First-principles data

Formula & Space group & Case & observed & Theory & Remark & Result \\
\hline
smithsonite (zinc carbonate) & #167 & at 6 gigapascals & ZnCO3 (R-3c) at ambient pressure: highest zone-centre phonon = 1408 cm⁻¹ (powder, Raman) & r2SCAN & without LO-TO splitting & maximum zone-center phonon frequency (no LO-TO splitting) 1444 cm⁻¹ \\
magnesium tetraphosphide (MgP4) & #14 & at 5 gigapascals & - & HSE06 & - & calculated energy band gap 1.00 eV \\
Heusler MnRh2Al & - & - & - & r2SCAN & - & net spin moment 1.08 μB/atom \\
ordered Sn0.5Ge0.25Si0.25 & #5 & under uniaxial strain of +1.2% in the [100] direction & - & r2SCAN & - & distance from silicon to the furthest atom in its first coordination sphere 2.627 Å; average lateral strain -0.264 % \\
Ge2CdS2Te & #156 & - & - & r2SCAN & - & frequency of the lowest Γ-point optical mode (negative values denote imaginary frequencies) 30.48 cm⁻¹ \\
vanadium monoselenide (VSe) & #194 & -1.6% (0001) biaxial strain & - & PBEsol & not the ground state; without LO-TO splitting & maximum zone-center phonon frequency (no LO-TO splitting) 258 cm⁻¹ \\
MgGa2GeN4 & Pm & - & - & SevenNet-0 (machine-learned potential) & - & isotropic shear modulus μ (Hill approximation) 80.00 GPa; VRH-averaged elastic modulus E 206.0 GPa; Hill-averaged Poisson ratio 0.287; longitudinal sound speed in the polycrystalline material 7.253 km s⁻¹; transverse elastic wave velocity in the polycrystal 3.962 km s⁻¹; Debye temperature derived from elastic moduli 576.0 K \\
ZrWSe4 & #10 & - & - & rVV10 & - & formation energy -0.71 eV per atom \\
Hf4Mn & #87 & at the lattice parameters of Ta4Mn & - & vdW-DF-cx & - & DOS within ~0.2 eV of EF 0.919 states/eV per atom \\
Al2BP2As & #119 & under uniaxial strain of -1% in the [100] direction & - & PBEsol+D3(BJ) & - & axial stress under uniaxial loading (tensile positive) -1.591 GPa \\
NaTlS & #129 & - & - & LDA & - & atomic volume 23.1 Å³ per atom \\
NaPSe2 & R3m & - & - & PBEsol & - & single-crystal elastic constant C33 83.44 GPa; single-crystal elastic constant C44 18.24 GPa; Hill-averaged Poisson ratio 0.269; longitudinal sound speed in the polycrystalline material 4.511 km s⁻¹; transverse elastic wave velocity in the polycrystal 2.534 km s⁻¹; Debye temperature derived from elastic moduli 303.3 K \\
CaZn2PCl3 & #6 & - & - & PET-OMAD-S+D3(BJ) (machine-learned potential) & - & B0 36 GPa \\
ordered Mg0.4Zn0.6S0.8Se0.2 & #44 & - & - & MS1 & doubtful & hole effective mass mh* harmonically averaged over directions 0.573 m₀ \\
Al2SSeTe & #8 & - & - & PBEsol & without LO-TO splitting & maximum zone-center phonon frequency (no LO-TO splitting) 408 cm⁻¹ \\
Ni2AuAg & #225 & - & - & HSE06 & doubtful: the run may have ended in a false, metastable or unconverged electronic or spin state & B0 188 GPa \\
Pb4CdS5 & #87 & - & - & r2SCAN & - & electron effective mass 0.23 m₀ \\
KSrHgAs & #216 & - & - & PBEsol & - & electron effective mass 0.18 m₀ \\
Mn2Fe2Ni & #107 & under uniaxial strain of -0.5% in the [001] direction & - & r2SCAN & - & net spin moment 2.81 μB/atom \\
Pd2CuSn & #123 & - & - & r2SCAN+SOC & - & atomic volume 15.3 Å³ per atom \\
Ag2BC2 & I4/mmm & - & - & r2SCAN & - & formation energy 1.18 eV per atom \\
LiHfPtAl & #216 & - & - & WC & - & formation energy -0.86 eV per atom \\
RhAu & #141 & - & - & vdW-DF & - & atomic volume 17.2 Å³ per atom \\
ScZnAlO4 & #160 & - & - & mBJ & - & hole effective mass mh* harmonically averaged over directions 2.056 m₀ \\
RhPI2 & P3m1 & - & - & EV93 & - & calculated energy band gap 0.00 eV \\
ordered Ge0.25Si0.75 & #160 & +1.6% (0001) biaxial strain & - & WC & - & calculated energy band gap 0.39 eV \\
Ga2AlPSb2 & I-4m2 & - & - & HSE06 & - & calculated energy band gap 1.14 eV \\
TaPt2Se5Te & #8 & - & - & BEEF-vdW & - & DOS within ~0.4 eV of EF 0.344 states/eV per atom \\
InAl2Se3 & #12 & at the lattice parameters of InAl2Te3 & - & r2SCAN+D3(BJ) & without LO-TO splitting & maximum zone-center phonon frequency (no LO-TO splitting) 379 cm⁻¹ \\
WCo & #51 & +0.75% (001) biaxial strain & - & PBEsol & - & atomic volume 12.8 Å³ per atom \\
Sc2ZnGeO6 & R-3 & - & - & PBEsol & without LO-TO splitting & maximum zone-center phonon frequency (no LO-TO splitting) 681 cm⁻¹ \\
AlSc2Ga2N5 & R-3m & - & - & r2SCAN & doubtful & lattice thermal conductivity at 300 K, averaged over x, y and z 7.611 W/m-K; c-axis lattice thermal conductivity at 300 K 5.089 W/m-K; orientation-averaged phonon thermal conductivity at 300 K for isotopically pure material 7.640 W/m-K \\